First-principles data

hexagonal tungsten zirconium sulfide (WZrS$_{4}$) in P$\bar{6}$m2, no. 187, under biaxial strain of -1.5% in the (0001) plane by PBE+D3(BJ) → average volume per atom 18.9 Å³/atom
tetragonal strontium zirconium titanium oxide (Sr$_{3}$ZrTi$_{2}$O$_{9}$) in P4/mmm, no. 123 by rigid-ion Morse (force field) → average volume per atom 12.9 Å³/atom
tetragonal strontium tin hafnium oxide (SrSnHf$_{2}$O$_{6}$) in P4/mmm, no. 123 by SevenNet-l3i5 (machine-learned potential) → average volume per atom 14.2 Å³/atom
cubic perovskite SrTiO$_{3}$, optimization started from an orthorhombic Pmmm cell by HSE06 → calculated E$_{g}$ (direct) 3.673 eV; vs experimental value: smallest direct gap = 3.77 eV (cubic perovskite, single crystal, 300 K, spectroscopic ellipsometry)
ε-Fe$_{3}$N, under biaxial strain of +1% in the (11$\bar{2}$0) plane by PBEsol → DOS within ~0.2 eV of E$_{F}$ 0.857 states/eV per atom, electron spin polarization in an energy window around E$_{F}$ -37.32 %, largest atomic spin magnetic moment 2.006 Bohr magnetons, mean biaxial stress (tension positive) 3.577 GPa; vs experimental value: unstrained Fe3N (P6322): ordered moment = 2 μB (powder, for Fe, SQUID magnetometry)
tetragonal Ge$_{2}$CO$_{2}$ in I$\bar{4}$m2, no. 119, under biaxial strain of +1% in the (001) plane by SevenNet-l3i5+D3(BJ) (machine-learned potential) (remark: doubtful: it relaxed to a cell whose proportions differ from the given one's by over 8%; without LO-TO splitting) → maximum zone-center phonon frequency (no LO-TO splitting) 683 cm⁻¹
body-centered cubic Ir by AM05 → average volume per atom 14.5 Å³/atom; vs experimental value: Ir (Fm-3m): volume = 14.15 Å³/atom (diffraction)
monoclinic HfSiO$_{4}$ in C2, no. 5, at 4 GPa by vdW-DF-cx (remark: doubtful) → orientationally averaged effective hole mass (harmonic average) 2.886 m₀
tetragonal copper zinc chloride (CuZnCl$_{4}$) in P$\bar{4}$m2, no. 115, (001) biaxial strain, ε$_{∥}$ = -2.25%, ε$_{⊥}$ = 0 by PBE+D3(BJ) → DOS within ~0.2 eV of E$_{F}$ 0.605 states/eV per atom, electron spin polarization in an energy window around E$_{F}$ -39.09 %, largest atomic spin magnetic moment 0.417 Bohr magnetons, energy difference ΔE with respect to the unstrained lattice 4.443 meV/atom, mean biaxial stress (tension positive) -1.211 GPa
monoclinic Al$_{3}$B$_{5}$N$_{8}$ in Cm, no. 8, under uniaxial strain of +2% in the [100] direction, other dimensions fixed by r2SCAN → average distance from each atom to its closest neighbor 1.647 angstrom, minimum distance from B to its nearest neighbors 1.571 angstrom, first-shell B bond distance (max.) 1.769 angstrom
tetragonal magnesium manganese oxide (MgMnO$_{2}$) in P4/mmm, no. 123 by PBEsol (remark: not the ground state) → D$_{calc}$ 4.527 g/cm3, average distance from each atom to its closest neighbor 2.002 angstrom, a 3.758 angstrom, cell length c 2.889 angstrom, average distance from the Mn site to its 4 nearest neighbors 1.879 angstrom
Li4SiGeO6 in Cm, +1.2% uniaxial strain along [001] by rigid-ion Morse (force field) → average volume per atom 10.6 Å³/atom
rhombohedral lithium tantalum vanadium oxide (Li$_{2}$TaVO$_{6}$) in R$\bar{3}$, no. 148 by PBE+U → electron effective mass 0.65 m₀
Cd2Zn3Se2Te3 in R3m by PBE → shear modulus (VRH average) 18.51 GPa, modulus of elasticity (Hill average) 48.55 GPa, elastic stiffness c11 70.32 GPa, elastic stiffness c12 29.63 GPa, elastic stiffness c13 26.63 GPa
MgSnSTe in P4/mmm, at 1.5 GPa by PBEsol → DOS within ~0.2 eV of E$_{F}$ 0.101 states/eV per atom
AlB7N8 in Pmm2 by r2SCAN+D3(BJ) → average volume per atom 9.4 Å³/atom
SrSn6N8 in Imm2 by MACE-MPA-0 (machine-learned potential) → average volume per atom 19.5 Å³/atom
HfSiC2 in P3m1 by r2SCAN → DOS within ~0.4 eV of E$_{F}$ 0.334 states/eV per atom
BaSnN2C2S2Cl2 in Pm by SevenNet-l3i5 (machine-learned potential) → lowest zone-center optical phonon frequency (negative if imaginary) -99.05 cm⁻¹
trigonal zirconium telluride (ZrTe$_{2}$) in P$\bar{3}$m1, no. 164 by PBE+D2 → DOS within ~0.2 eV of E$_{F}$ 0.334 states/eV per atom, average band velocity magnitude at E$_{F}$ 5.375 10⁵ m/s
CaMgOS in P21/m, Pm order with 50% unlike pairs by MACE-MPA-0+D3(BJ) (machine-learned potential) → average volume per atom 15.3 Å³/atom
Ni3Pd in R-3m by vdW-DF (remark: doubtful: it includes the strain energy of another functional's geometry) → formation energy from the elements 0.13 eV per atom
hexagonal BN in P$\bar{6}$m2, no. 187, -1% uniaxial deformation along [11$\bar{2}$0] by rev-vdW-DF2 (remark: without LO-TO splitting) → maximum zone-center phonon frequency (no LO-TO splitting) 1373 cm⁻¹; vs experimental value: unstrained BN (hexagonal, AA' stacking, P63/mmc): highest zone-centre phonon = 1366 cm⁻¹ (Raman spectroscopy)
hexagonal mercury sulfide (HgS) in P6$_{3}$mc, no. 186 by WC (remark: without LO-TO splitting) → maximum zone-center phonon frequency (no LO-TO splitting) 293 cm⁻¹; vs experimental value: HgS (P3121): highest zone-centre phonon = 342 cm⁻¹ (Raman and infrared spectroscopy)
2H-WTe2 in P63/mmc by rev-vdW-DF2 → lowest zone-center optical phonon frequency (negative if imaginary) 22.68 cm⁻¹
tetragonal lead mercury sulfide (Pb$_{4}$HgS$_{5}$) in I$\bar{4}$m2, no. 119 by PBE0 → calculated VBM–CBM gap 2.21 eV
Ni4AlAs3 in P-6m2 by PBEsol → a 3.611 angstrom, cell length c 9.748 angstrom, D$_{calc}$ 7.340 g/cm3, average distance from each atom to its closest neighbor 2.388 angstrom, minimum distance from Ni to its nearest neighbors 2.359 angstrom, first-shell Ni bond distance (max.) 2.474 angstrom
monoclinic Si in C2/m, no. 12, under uniaxial strain of +3.6% in the [100] direction, other dimensions fixed by optB88-vdW → calculated VBM–CBM gap 0.42 eV; vs experimental value: unstrained Si (phase not stated): band gap = 1.12 eV (298 K, indirect, bulk)
trigonal gallium aluminum nitride (Ga$_{3}$Al$_{5}$N$_{8}$) in P3m1, no. 156, P3m1 ordering, 12% unlike pairs by PBEsol → calculated VBM–CBM gap 2.65 eV
cubic Ge$_{3}$C$_{5}$ in P$\bar{4}$3m, no. 215 by r2SCAN → calculated VBM–CBM gap 1.24 eV
monoclinic cesium lead tin selenide (Cs$_{4}$PbSnSe$_{6}$) in Cm, no. 8 by LDA → average volume per atom 37.0 Å³/atom
monoclinic platinum palladium silicide (PtPdSi$_{2}$) in P2$_{1}$/m, no. 11, -1.5% uniaxial deformation along [100] by PBE → calculated VBM–CBM gap 0.00 eV